Simulation summary

When CaLaCu2As2 in P-3m1 is calculated with PBEsol, the E_f is -0.89 eV atom⁻¹.

We ran WC on WP2 in Cmc21 (+2% biaxial strain in the (100) plane, other dimensions held) and found that its density of states N(E) averaged over approximately E_F ± 0.2 eV is 0.181 states/eV per atom.

We ran HISS on hexagonal Hf4ZnO2S in P-6m2 and found that its density of states N(E) averaged over approximately E_F ± 0.2 eV is 0.480 states/eV per atom.

When FeNbO4 in Cmmm is calculated with LDA (remark: not the ground state), the net magnetic moment μ is 0.78 μB/atom.

When rhombohedral carbonyl sulfide in R3m is calculated with r2SCAN+D3(BJ) (remark: without LO-TO splitting), the highest Γ-point phonon frequency is 2061 1/cm. In the lab, COS (R3m) shows a highest zone-centre phonon of 2004 cm⁻¹ (film, 65 K, infrared transmission at normal incidence).

We ran r2SCAN on Mg2PI in R3m and found that its E_f is -0.88 eV atom⁻¹.

We ran r2SCAN+D3(BJ)-ATM+SOC on rock-salt HfN in Fm-3m (+2% biaxial strain in the (111) plane) and found that its average volume per atom is 11.8 A^3/atom. In experiments on unstrained HfN (Fm-3m), the volume is 11.53 Å³/atom (diffraction).

When cubic Ni7Au in Fm-3m is calculated with HSE06, the calculated band gap E_g is 0.00 eV.

We ran PBEsol on monoclinic strontium pyrophosphate in C2/m and found that its static ε_r is 8.2. Measurements on Sr2P2O7 (α, Pnma) find a static permittivity of 7.1 (ceramic, at microwave frequency).

When Hg3AsClI2 in Pm is calculated with r2SCAN, the minimum optical phonon frequency ω_min at the Γ point (imaginary modes negative) is 21.05 1/cm.

We ran PET-OMat-S (machine-learned potential) on tetragonal YOs2P2 in I4/mmm and found that its bulk modulus is 169 GPa.

When triclinic HgGaAlSeTe3 in P1 is calculated with PBEsol, the transverse sound velocity v_t of the polycrystalline aggregate is 1.718 km/s and the Debye temperature (elastic) is 183.0 K.

When zinc-blende AlAs in F-43m (+3% shear strain between [001] and [110]) is calculated with PBEsol (remark: without LO-TO splitting), the highest Γ-point phonon frequency is 356 1/cm. In experiments on unstrained AlAs (zinc blende, F-43m), the highest zone-centre phonon is 363 cm⁻¹ (Raman).

We ran r2SCAN on rhombohedral RaSrSTe in R3m (+3% uniaxial deformation along [0001]) and found that its average volume per atom is 37.3 A^3/atom.

When monoclinic Hg2At3Br in Cm is calculated with r2SCAN+D4 (remark: doubtful: it includes the strain energy of another functional's geometry), the HgAt2–HgBr2 mixing energy (Cmc21 endmembers as reference) is 3.480 meV/atom.

When orthorhombic CaScZn4 in Pmmm ((001)-plane biaxial strain: -2%) is calculated with PBEsol, the minimum optical phonon frequency ω_min at the Γ point (imaginary modes negative) is 95.34 1/cm.

We ran PBEsol on orthorhombic YNiSi2 in Amm2 and found that its average volume per atom is 18.6 A^3/atom.

We ran PBEsol on rhombohedral SrCaTi2O6 in R3 and found that its E_f is -3.17 eV atom⁻¹.

We ran PBEsol on LaHfSbO6 in P312 (remark: doubtful) and found that its hole effective mass m_h* harmonically averaged over directions is 6.229 m_e.

When monoclinic LiVSe3 in Cm is calculated with PBEsol, the average volume per atom is 24.0 A^3/atom.

We ran PBEsol+SOC on monoclinic Rb2HfBr4I2 in C2/m (lattice fixed to that of Rb2TiBr4I2) and found that its calculated minimum direct energy gap is 2.285 eV.

When monoclinic Cs4SiGeS6 in Cm is calculated with r2SCAN, the crystal density is 3.331 g/cc, the average nearest-neighbour interatomic distance is 2.598 Å, the unit-cell parameter a is 13.87 Å, the b lattice parameter is 7.231 Å, the c-axis lattice parameter is 10.05 Å and the ∠(a, c) of the conventional cell is 125.3 degrees.

When BaIrGe3 in Fmm2 is calculated with rev-vdW-DF2, the calculated band gap E_g is 0.00 eV.

When rhombohedral Al6BAs7 in R3m is calculated with HSE06, the average electron effective mass is 0.15 m_e.